Computed values

MS2 predicts that HfTiSi2O8 in I-4m2, no. 119 (in the HfZrSi2O8 lattice) has a calculated band gap of 2.72 eV.

PBE gives 2H-CuInO2 in P63/mmc (+2.4% shear strain between [11-20] and [0001]) (remark: without LO-TO splitting) a highest optical phonon frequency at Γ of 676 cm^-1. In experiments on unstrained CuInO2 (3-layer polytype, R-3m), the highest zone-centre phonon is 678 cm⁻¹ (powder, Raman).

PBEsol gives Fe3CoNi8 in Pmmm, no. 47 a D(E) averaged from about 0.4 eV below to about 0.4 eV above EF of 0.822 states/eV per atom, a spin polarisation in the vicinity of the Fermi level of -52.79 % and a largest local spin magnetic moment μ_spin of 2.805 μB.

MS2 gives half-Heusler ZrNiSn in F-43m, no. 216 a volume per atom of 18.7 Å3/atom. Experimentally, it has a volume of 18.91 Å³/atom (diffraction).

r2SCAN+D3(BJ) gives Ga7AlP8 in P-4m2, no. 115 ((001) in-plane biaxial strain of +2.4%, no out-of-plane cell relaxation) a hole conductivity effective mass (directional harmonic mean) of 0.236 m_0, a strain energy per atom of 14.23 meV per atom and an average in-plane stress (tensile positive) of 4.506 GPa.

vdW-DF-C09 gives cubic perovskite SrFeO3 in Pm-3m a net spin moment of 0.69 μB/atom. Experiment gives it a saturation moment per atom of 0.7 μB (in a saturating field, 4 K, pulsed-field magnetization along [111]).

MACE-MPA-0 (machine-learned potential) gives Pb2Si3C5 in C2, no. 5 a formation energy from the elements of 0.48 eV/atom.

MACE-MPA-0 (machine-learned potential) gives Ta2IrCo5 in Amm2 (-3.6% biaxial strain in the (010) plane, other dimensions held) a strain energy per atom of 65.50 meV per atom and an average in-plane stress (tensile positive) of -25.30 GPa.

AM05 gives cubic perovskite SrNbO3 in Pm-3m, no. 221 (remark: doubtful) a D(E) averaged from about 0.2 eV below to about 0.2 eV above EF of 0.237 states/eV per atom.

SCAN gives cubic spinel Ge3N4 a calculated band gap of 2.59 eV.

PBE gives HgPtO2 in R-3m, no. 166 a D(E) averaged from about 0.2 eV below to about 0.2 eV above EF of 0.848 states/eV per atom and an average vF of 3.585 10⁵ m/s.

LDA predicts that Ga2AlN3 in P-3m1, no. 164 has a calculated Eg^dir of 2.229 eV. Experiment gives Ga2AlN3 (alloy, P63mc) a band gap of 4.09 eV (film, photoluminescence peak).